Calculated properties

B3LYP run on LiSrBO3 [P21/c, no. 14], structure from r2SCAN relaxation finished: computed electronic band gap = 6.6 eV; vs measured: LiSrBO3 (P21/c): optical gap 5.81 eV (powder, Gd-doped phosphor study, sol-gel, diffuse reflectance)
r2SCANh run on Li2ZnSnSe4 [Pc], on the r2SCAN structure finished: computed electronic band gap = 2.6 eV; vs measured: band gap 2.0 eV (monoclinic)
HSE06+D3 run on Rb2AgVS4 [Fddd] finished: computed electronic band gap = 2.4 eV
G₀W₀@HSE06 run on rhombohedral cesium trichlorogermanate, based on the r²SCAN-rVV10 crystal structure finished: computed electronic band gap = 3.5 eV
HSE06+D3 run on CuSe3Br [Pmna, no. 53] finished: computed electronic band gap = 1.9 eV; vs measured: CuSe3Br (phase not stated): optical gap 2.0 eV (single crystal, 298 K, approximate value, spectral reflectance)
G₀W₀@r2SCAN run on InAs (indium monoarsenide), based on the r²SCAN-rVV10 crystal structure finished: computed electronic band gap = 0.3 eV; vs measured: band gap 0.35 eV (298 K)
QSGW with the vertex run on GaSb (gallium(III) antimonide), based on the r²SCAN-rVV10 crystal structure finished: computed electronic band gap = 1.1 eV; vs measured: band gap 0.73 eV (zinc blende, 300 K, direct)
DFT (LDA) run on trigonal dilithium hexafluorozirconate finished: computed electronic band gap = 6.9 eV
B3LYP run on Zn2P2S6 (zinc hexathiohypodiphosphate) [C2/m, no. 12] (remark: it relaxed far from the starting structure) finished: computed electronic band gap = 3.4 eV; vs measured: optical gap 3.4 eV
vdW-DF3-opt2 run on NbF5 [C2/m] finished: computed electronic band gap = 4.9 eV
r2SCAN0 run on cubic double perovskite barium zinc tungstate, structure from r2SCAN relaxation finished: computed electronic band gap = 5.5 eV
HSE06+D3 run on Sn2P2S6 (tin hexathiohypodiphosphate) [Pc, no. 7] finished: computed electronic band gap = 2.2 eV
B3LYP run on Rb5Li6B11O22 [C2, no. 5], structure from r2SCAN relaxation finished: computed electronic band gap = 6.4 eV
r2SCAN+rVV10 run on xenotime yttrium(III) phosphate [I41/amd, no. 141] finished: computed electronic band gap = 6.6 eV; vs measured: optical gap 8.55 eV (powder, 7 K, exciton peak in VUV luminescence excitation spectrum)
HSE06, corrected for spin-orbit coupling run on TaCl5 (tantalum(V) chloride) [C2/m, no. 12] finished: computed electronic band gap = 4.1 eV
DFT-HSE06 run on A15 V3Ge [Pm-3n] finished: computed electronic band gap = 0.0 eV; vs measured: band gap 0 eV (a metal, no gap)
DFT-HSE06 run on NaB15 [Imma], on the r2SCAN structure finished: computed electronic band gap = 0.5 eV
PBE0 run on chalcopyrite cadmium tin diarsenide [I-42d, no. 122] finished: computed electronic band gap = 0.8 eV; vs measured: band gap 0.27 eV (300 K, reflectance spectra)
G₀W₀@HSE06 run on ZnSc2S4 [Fd-3m], on the r2SCAN structure finished: computed electronic band gap = 2.3 eV; vs measured: band gap 2.07 eV (powder, diffuse reflectance)
LAK run on M'-YTaO4 [P2/c] finished: computed electronic band gap = 4.8 eV; vs measured: optical gap 5.1 eV (at an unstated temperature, from absorption and luminescence, on a powder)
r2SCANh run on NaYTe4O10 [P42/nbc, no. 133] finished: computed electronic band gap = 4.5 eV
HSE06+D3 run on Tl3VS4 (thallium vanadium sulfide) [I-43m, no. 217] finished: computed electronic band gap = 2.7 eV; vs measured: band gap 1.8 eV
PBEsol with its own U and V run on PdTe2 [P-3m1], on the r2SCAN+rVV10 structure finished: computed electronic band gap = 0.0 eV; vs measured: band gap 0 eV (a metal, no gap)
MS2 run on corundum-type V2O3 [R-3c] finished: computed electronic band gap = 0.3 eV; vs measured: V2O3 (phase not stated): band gap 0.6 eV (approximate, insulating phase below about 150 K)